Simulation summary

Within PBEsol, a two-dimensional structure of Cd1 H2 O2 (ε_biax = +2% in plane) is found to have a height between the outermost atoms of 4.059 Å, a shortest distance from Cd to its first shell of neighbours of 2.325 Å and a longest distance from Cd to its first shell of neighbours of 2.325 Å.
BaAl2HfO6 (R32) was studied in PBE, where its energy of formation equals -2.85 eV/atom.
A sheet of BiSbSe3 (-1% uniaxial strain along a shortest lattice vector) was studied in PBE, where its calculated band gap equals 0.66 eV.
SnGeSi2O8 (Immm) (at 9 GPa) was studied in mBJ, where its hole mass (harmonic mean over directions) equals 1.484 m_e.
1T-HfSe2 (P-3m1) was studied in vdW-DF-cx, where its elastic constant C33 equals 46.07 GPa, its elastic constant C44 equals 17.54 GPa and its Poisson's ratio (Hill average) equals 0.192.
Within PBE, Ti2Ni2AlP (R3m) is found to have a calculated smallest direct gap of 0.372 eV.
In experiments on SiO2 (C2221), the volume is 15.08 Å³/atom (diffraction). orthorhombic tridymite (SiO₂) (C222₁) was studied in r2SCAN, where its volume equals 14.9 Å³/atom.
In the lab, unstrained Sn1 Te1 (Fm-3m) shows a bulk modulus of 37.8 GPa (isotropic average of measured elastic constants). cubic Sn1 Te1 (Fm-3m) (constrained to the GeTe lattice) was studied in PET-OMat-S (machine-learned potential), where its bulk modulus equals 87 GPa.
orthorhombic Co1 Ni1 Ti1 Y1 (Pmc2₁) was studied in PW91 (remark: doubtful: it includes the strain energy of another functional's geometry), where its energy of formation equals -0.23 eV/atom.
Within PBE, rhombohedral B1 Ga1 P2 (R3m) is found to have a lowest optical phonon at the zone centre (negative if imaginary) of 127.3 cm⁻¹.
hexagonal ordered Mg₀.₅Zn₀.₅O (P-6m2) (uniaxial [0001] strain of +1.6%, laterally clamped) was studied in PBEsol, where its static permittivity equals 14.9.
Within SevenNet-0 (machine-learned potential), a two-dimensional structure of Se2 V1 is found to have a lowest optical phonon at the zone centre (negative if imaginary) of 111.2 cm⁻¹.